ordered GeSe0.5Te0.5 in Cm, No. 8, +1% (010) biaxial strain
functional: DFT (r2SCAN)
orientationally averaged effective hole mass (harmonic average): 0.242 m₀
energy difference ΔE with respect to the unstrained lattice: 0.879 meV per atom
average in-plane stress (tensile positive): 0.659 GPa

zinc-blende Si0.5Ge0.5
functional: DFT (r2SCAN)
bulk modulus B0: 85 GPa

CeIn5Rh in P4/mmm, No. 123, ε_biax = -3.6% in the (001) plane, all other strains zero
functional: DFT (PBEsol)
D(E) averaged from about 0.2 eV below to about 0.2 eV above EF: 0.930 states/eV per atom
spin polarisation near the Fermi level: 36.90 %
largest atomic spin magnetic moment: 0.521 μ_B
expt.: unstrained CeIn5Rh (tetragonal HoCoGa5-type, P4/mmm): ordered moment = 0.59 μB (single crystal, for Ce, neutron diffraction refinement)

ZnIn2S4 (zinc thioindate) in I-4, No. 82
functional: PET-OMAD-S (machine-learned potential)
formation energy per atom: -0.6 eV per atom

N2TiW in P4/mmm, No. 123
functional: DFT (PBE)
remark: doubtful
average electron speed at the Fermi level: 6.124 10⁵ m/s

BaIPZr in R3m, No. 160
functional: PET-OMAD-S (machine-learned potential)
volume: 28 A^3/atom

Al2LaLuO6 in Pmma, No. 51, -3.6% (010) biaxial strain
functional: PBE0@PBE
calculated direct gap Eg,dir: 6.681 eV

NiBr2 (nickelous bromide), 2D form
functional: hybrid DFT (HSE06)
largest atomic spin magnetic moment: 1.519 μ_B

Lu4PtAuAg2 in R-3m
functional: PET-OMAD-S (machine-learned potential)
G_VRH: 34.57 GPa
polycrystalline Young's modulus (Hill): 92.67 GPa
C11: 146.0 GPa
C12: 74.84 GPa
C13: 69.29 GPa
C33: 152.9 GPa

AlInO3 in P6_3/mmc, No. 194
functional: DFT (PBEsol)
density ρ: 5.783 g/cm^3
⟨dNN⟩: 1.938 angstrom
a-axis lattice constant: 3.253 angstrom
unit-cell parameter c: 11.89 angstrom
Al-site bond length averaged over the 5 nearest neighbours: 1.880 angstrom

CrPS3 in C2/m, No. 12
functional: rVV10
density ρ: 3.072 g/cm^3
⟨dNN⟩: 2.228 angstrom
a-axis lattice constant: 6.064 angstrom
lattice parameter b: 10.44 angstrom
unit-cell parameter c: 6.447 angstrom
cell angle beta (conventional cell): 108.5 °

InGa3Se4 in P3m1
functional: SCAN
calculated direct gap Eg,dir: 1.038 eV